Calculated properties

Within PET-OMAD-S (machine-learned potential), YLaCd₄ (space group F-43m) is found to have a longitudinal sound speed in the polycrystalline material of 3.501 km/s, a polycrystalline transverse sound velocity of 1.843 km/s and an elastic Debye temperature θ_D of 213.0 K.

Ga₃CuY₂ (space group Cm) was studied in PBEsol, where its longitudinal sound speed in the polycrystalline material equals 4.971 km/s, its polycrystalline transverse sound velocity equals 2.965 km/s and its elastic Debye temperature θ_D equals 366.7 K.

Ag₈ScZr (space group P4/m) was studied in PBEsol, where its longitudinal sound speed in the polycrystalline material equals 4.350 km/s, its polycrystalline transverse sound velocity equals 2.178 km/s and its elastic Debye temperature θ_D equals 281.5 K.

Within PET-OMAD-S (machine-learned potential), L12 Ir₃Zr (space group Pm-3m) is found to have a longitudinal sound speed in the polycrystalline material of 5.036 km/s, a polycrystalline transverse sound velocity of 2.869 km/s and an elastic Debye temperature θ_D of 383.3 K.

zinc blende ZnO was studied in PBEsol, where its longitudinal sound speed in the polycrystalline material equals 5.876 km/s, its polycrystalline transverse sound velocity equals 2.610 km/s and its elastic Debye temperature θ_D equals 384.6 K. When ZnO (P63mc) is measured, the longitudinal speed of sound is 6340 m/s, the transverse speed of sound is 2945 m/s (single crystal, thickness shear mode) and the Debye temperature is 416 K.

CoZr₂ (space group I4/mmm) was studied in N12, where its longitudinal sound speed in the polycrystalline material equals 4.865 km/s, its polycrystalline transverse sound velocity equals 2.272 km/s and its elastic Debye temperature θ_D equals 291.6 K. Experimentally, CoZr2 (I4/mcm) has a Debye temperature of 260 K (polycrystal, calorimetric, T^3 term of low-temperature specific heat at 9 T). Experimentally, CoZr2 (tetragonal CuAl2-type, I4/mcm) has a transverse speed of sound of 1.736 km/s (300 K, ultrasonic sound velocity).

GaAl₂Rh₃Ir₃Sc₃ (space group Imm2) was studied in PBEsol, where its longitudinal sound speed in the polycrystalline material equals 5.531 km/s, its polycrystalline transverse sound velocity equals 3.043 km/s and its elastic Debye temperature θ_D equals 412.7 K.

Within EAM (force field), AgPdZrMg (space group F-43m) is found to have a longitudinal sound speed in the polycrystalline material of 4.681 km/s, a polycrystalline transverse sound velocity of 2.006 km/s and an elastic Debye temperature θ_D of 253.9 K.

Within PBEsol, Ba6Se3Te2S (space group C2/m) is found to have a longitudinal sound speed in the polycrystalline material of 3.604 km/s, a polycrystalline transverse sound velocity of 2.046 km/s and an elastic Debye temperature θ_D of 203.6 K.

Within HISS, Ag₃AsSe₄ (space group P-43m) is found to have a longitudinal sound speed in the polycrystalline material of 3.322 km/s, a polycrystalline transverse sound velocity of 1.473 km/s and an elastic Debye temperature θ_D of 166.3 K.

Mg₄SrK (space group F-43m) was studied in PBEsol, where its longitudinal sound speed in the polycrystalline material equals 4.461 km/s, its polycrystalline transverse sound velocity equals 2.521 km/s and its elastic Debye temperature θ_D equals 264.3 K.

Mg₄Te₃O (space group P-43m) was studied in rVV10, where its longitudinal sound speed in the polycrystalline material equals 4.153 km/s, its polycrystalline transverse sound velocity equals 1.997 km/s and its elastic Debye temperature θ_D equals 223.1 K.

Within MACE-MPA-0 (machine-learned potential), MnSrCs₂Br₆ (space group Fm-3m) is found to have a longitudinal sound speed in the polycrystalline material of 3.004 km/s, a polycrystalline transverse sound velocity of 1.588 km/s and an elastic Debye temperature θ_D of 157.7 K.

Within PET-OMat-S (machine-learned potential), Sm3CoSn (space group Pm-3m) is found to have a longitudinal sound speed in the polycrystalline material of 3.207 km/s, a polycrystalline transverse sound velocity of 1.676 km/s and an elastic Debye temperature θ_D of 183.5 K.

Within PBEsol, Cd₂Mg₂TeS₃ (space group Pm) (remark: doubtful: it relaxed to a cell whose proportions differ from the given one's by over 8%) is found to have a longitudinal sound speed in the polycrystalline material of 3.474 km/s, a polycrystalline transverse sound velocity of 1.787 km/s and an elastic Debye temperature θ_D of 199.6 K.

Sc6LiCd2Ga3 (space group Immm) was studied in PBEsol, where its longitudinal sound speed in the polycrystalline material equals 5.108 km/s, its polycrystalline transverse sound velocity equals 2.907 km/s and its elastic Debye temperature θ_D equals 358.7 K.

GaSc₃O (space group Pm-3m) was studied in MACE-MPA-0 (machine-learned potential), where its longitudinal sound speed in the polycrystalline material equals 6.606 km/s, its polycrystalline transverse sound velocity equals 3.830 km/s and its elastic Debye temperature θ_D equals 494.6 K.

Within PBEsol, PdAg₃Ta₂ (space group Pm) is found to have a longitudinal sound speed in the polycrystalline material of 4.461 km/s, a polycrystalline transverse sound velocity of 2.156 km/s and an elastic Debye temperature θ_D of 284.3 K.

Within PET-MAD-S 1.6 (machine-learned potential), SnSi₂Ge₄C (space group Pm) is found to have a longitudinal sound speed in the polycrystalline material of 5.410 km/s, a polycrystalline transverse sound velocity of 3.150 km/s and an elastic Debye temperature θ_D of 381.7 K.

Cd₄Mo (space group Im-3m) was studied in MACE-MPA-0 (machine-learned potential), where its longitudinal sound speed in the polycrystalline material equals 3.464 km/s, its polycrystalline transverse sound velocity equals 1.829 km/s and its elastic Debye temperature θ_D equals 202.3 K.

Within PBEsol, Mo₆V₄TiZr (space group C2/m) is found to have a longitudinal sound speed in the polycrystalline material of 5.641 km/s, a polycrystalline transverse sound velocity of 2.312 km/s and an elastic Debye temperature θ_D of 317.1 K.

Within PBEsol, NaAu3ZrSe4 (space group P-43m) is found to have a longitudinal sound speed in the polycrystalline material of 2.929 km/s, a polycrystalline transverse sound velocity of 1.296 km/s and an elastic Debye temperature θ_D of 146.8 K.

Ru₂WNbTa₂ (space group Cmmm) was studied in PBEsol, where its longitudinal sound speed in the polycrystalline material equals 5.247 km/s, its polycrystalline transverse sound velocity equals 2.657 km/s and its elastic Debye temperature θ_D equals 353.4 K.

AlGa₃Sr₂ (space group Cm) was studied in PBEsol, where its longitudinal sound speed in the polycrystalline material equals 4.428 km/s, its polycrystalline transverse sound velocity equals 2.726 km/s and its elastic Debye temperature θ_D equals 314.7 K.

TaHf₃CN₃ (space group Pm-3m) was studied in PET-OMAD-S (machine-learned potential), where its longitudinal sound speed in the polycrystalline material equals 5.747 km/s, its polycrystalline transverse sound velocity equals 3.260 km/s and its elastic Debye temperature θ_D equals 480.6 K.

Within PBEsol, Cu10AgAu (space group C2/m) is found to have a longitudinal sound speed in the polycrystalline material of 4.697 km/s, a polycrystalline transverse sound velocity of 2.226 km/s and an elastic Debye temperature θ_D of 323.1 K.

Al₂PAs (space group P2₁/m) was studied in GAM, where its longitudinal sound speed in the polycrystalline material equals 6.489 km/s, its polycrystalline transverse sound velocity equals 3.852 km/s and its elastic Debye temperature θ_D equals 447.7 K.

Sn₅Ge₄Si (space group I-4) was studied in PBEsol, where its longitudinal sound speed in the polycrystalline material equals 4.266 km/s, its polycrystalline transverse sound velocity equals 2.463 km/s and its elastic Debye temperature θ_D equals 267.3 K.

Within HSE06, Al₅InP₆ (space group C222) is found to have a longitudinal sound speed in the polycrystalline material of 7.298 km/s, a polycrystalline transverse sound velocity of 4.113 km/s and an elastic Debye temperature θ_D of 491.6 K.

Within PBEsol, Pd₂Zr (space group Fddd) is found to have a longitudinal sound speed in the polycrystalline material of 4.610 km/s, a polycrystalline transverse sound velocity of 1.625 km/s and an elastic Debye temperature θ_D of 215.4 K.

Within MACE-MPA-0 (machine-learned potential), VRu3 (space group Pm-3m) is found to have a longitudinal sound speed in the polycrystalline material of 6.221 km/s, a polycrystalline transverse sound velocity of 3.250 km/s and an elastic Debye temperature θ_D of 451.3 K.

BaSr3Mg4 (space group Im-3m) was studied in r2SCAN, where its longitudinal sound speed in the polycrystalline material equals 3.599 km/s, its polycrystalline transverse sound velocity equals 2.077 km/s and its elastic Debye temperature θ_D equals 204.0 K.